Compound & Space group & observed & Method & Remark & Enthalpy of formation [eV/atom] \\
\hline
K$_{2}$PbW$_{2}$O$_{8}$ & R$\bar{3}$m, rhombohedral & - & GAM & - & -1.84 \\
BaCdOS & P6$_{3}$mc, hexagonal & - & r2SCAN+D3(BJ) & doubtful: it includes the strain energy of another functional's geometry & -1.95 \\
Ge$_{2}$S$_{3}$Se & Cm, monoclinic & - & vdW-DF3-opt2 & - & -0.34 \\
Y$_{8}$C$_{3}$N & R$\bar{3}$m, rhombohedral & - & DFT-r2SCAN & - & -0.68 \\
KRb2Tl3I6 & C2/m, No. 12 & - & TPSS & - & -1.17 \\
L21 TiCo$_{2}$Si & - & formation enthalpy = -245 kJ/mol (give or take 0.018, at 298 K, by direct synthesis calorimetry) & DFT-HSE06 & doubtful: it includes the strain energy of another functional's geometry & -0.78 \\
Mg4ScTi3Rh4Pt4 & P-42m & - & DFT-PBEsol & - & -0.81 \\
BaBi$_{2}$As & C2/m, monoclinic & - & MACE-MPA-0 (machine-learned potential) & - & -0.46 \\